orthorhombic Al6Cu2Ru [#65] was studied in DFT (PBEsol), where its volume equals 16 Å³ per atom.
Within DFT (PBE), trigonal Zn5MgO6 [#164] (-1% [11-20] uniaxial strain) is found to have a volume of 10 Å³ per atom.
Within vdW-DF-cx, PTaF8 [Cmmm] (at 1.5 GPa) is found to have a volume of 14 Å³ per atom.
In the lab, Ag3Sn (Pmmn) at ambient pressure shows a volume of 18.49 Å³/atom (diffraction). Within SevenNet-l3i5 (machine-learned potential), Ag3Sn [P-6m2] (at 7.5 GPa) is found to have a volume of 19 Å³ per atom.
When unstrained NaYbSe2 (R-3m) is measured, the volume is 24.67 Å³/atom (298 K, diffraction). NaYbSe2 [R-3m] (-2% uniaxial strain along [1-100]) was studied in DFT (PBE), where its volume equals 25 Å³ per atom.
Within PET-OMat-S (machine-learned potential), orthorhombic BiLiI4 [#74] (under biaxial strain of +1% in the (001) plane) is found to have a volume of 41 Å³ per atom.
orthorhombic Mo2V2Ge3Si5 [#38] was studied in MACE-MPA-0 (machine-learned potential), where its volume equals 14 Å³ per atom.
rhombohedral NbTaC2 [#166] (+2.25% [0001] uniaxial strain) was studied in MACE-MPA-0 (machine-learned potential), where its volume equals 11 Å³ per atom.
Within DFT (PBEsol), trigonal Pb2GeTe3 [#156] is found to have a volume of 31 Å³ per atom.
In the lab, TiPbO3 (P4mm) shows a volume of 12.66 Å³/atom (90 K, diffraction). cubic TiPbO3 was studied in revTPSS, where its volume equals 12 Å³ per atom.
Within SevenNet-l3i5 (machine-learned potential), CdMnTi2O6 [R-3] (R-3 order with 100% unlike pairs) is found to have a volume of 12 Å³ per atom.
CsSe2O6 [Fd-3m] was studied in MACE-MPA-0 (machine-learned potential), where its volume equals 14 Å³ per atom.